First-principles data

β-tridymite SiO₂ | MACE-MPA-0 (machine-learned potential) | V/N 17.3 A^3/atom [measured: volume = 15.23 Å³/atom (diffraction)]
tetragonal Cr₂HF [P4̄m2, #115] | MACE-MPA-0 (machine-learned potential) (remark: not the ground state; doubtful: it relaxed to a cell whose proportions differ from the given one's by over 8%) | V/N 17.7 A^3/atom
monoclinic AlBNP [Cm, #8], -0.5% axial strain in the [001] direction | PBEsol | V/N 11.8 A^3/atom
monoclinic Sr₃Ir₂S₇ [C2/m, #12] | PET-OMat-S (machine-learned potential) | V/N 22.1 A^3/atom
tetragonal ReMn₅Pt₂ [P4/mmm, #123] | PBE | V/N 13.1 A^3/atom
face-centered cubic Pd | AM05 | V/N 14.5 A^3/atom [measured: volume = 14.75 Å³/atom (diffraction)]
monoclinic Zn₃InMnO₆ [Cm, #8] | PBE+U | V/N 12.4 A^3/atom
trigonal Sc₂TeSe [P3m1, #156], -0.75% axial strain in the [11̄00] direction | PBE+D3(BJ) | V/N 23.8 A^3/atom
orthorhombic Cs₂AgInBr₃Cl₃ [Fmm2, #42] | PET-OMAD-S (machine-learned potential) | V/N 30.3 A^3/atom
orthorhombic TiTa [Pmmn, #59] | EAM (force field) (remark: doubtful: it relaxed to a cell whose proportions differ from the given one's by over 8%) | V/N 17.7 A^3/atom
alpha-Ti [P63/mmc] | PET-OMAD-S (machine-learned potential) | V/N 16.7 A^3/atom [measured: volume = 17.64 Å³/atom (diffraction)]
zinc-blende GaAs [F-43m] | PBEsol | V/N 23.2 A^3/atom [measured: volume = 22.59 Å³/atom (diffraction)]
rhombohedral BiNiO₃ [R3c, #161] | PBEsol | V/N 11.1 A^3/atom
orthorhombic CSi₂ [Imma, #74] | PET-MAD-S 1.6 (machine-learned potential) | V/N 12.3 A^3/atom
orthorhombic VOS [Pmn2₁, #31] | PBEsol | V/N 13.1 A^3/atom
tetragonal CdHgS₂ [P4̄m2, #115] | PBE | V/N 26.9 A^3/atom